First-principles data

Crystal, Space group, System, Method, Result, measured
Mg3CdTeS3, R3m, +1% uniaxial strain along [11-20], MS2, calculated lowest direct band-gap energy E_dir 1.993 eV, -
Cd2SSe, R3m, -, GLLB-SC, calculated lowest direct band-gap energy E_dir 1.624 eV, -
CuInSSe, I2₁2₁2₁, "-2.25% uniaxial strain along [001], other dimensions held", B3PW91, calculated lowest direct band-gap energy E_dir 1.322 eV; energy relative to the unstrained structure 3.556 meV/atom; applied uniaxial stress (σ > 0 for tension) -1.330 GPa, "unstrained CuInSSe (alloy, I-42d): band gap = 1.2 eV"
Pb₂ZnSn₃S₆, C2/m, on the lattice of Pb2CdSn3S6, HSEsol, calculated lowest direct band-gap energy E_dir 1.002 eV, -
PtCuPS₂, Cmc2₁, -, HISS+SOC, calculated lowest direct band-gap energy E_dir 1.685 eV, -
YScCu₂O₂S₂, P4mm, -, LDA, calculated lowest direct band-gap energy E_dir 1.302 eV, -
Sr3S2Se, P-3m1, -, HSE06, calculated lowest direct band-gap energy E_dir 3.698 eV, -
LiCuGa₂Se₂S₂, C2, -2.4% biaxial strain in the (010) plane, r²SCAN, calculated lowest direct band-gap energy E_dir 1.720 eV, -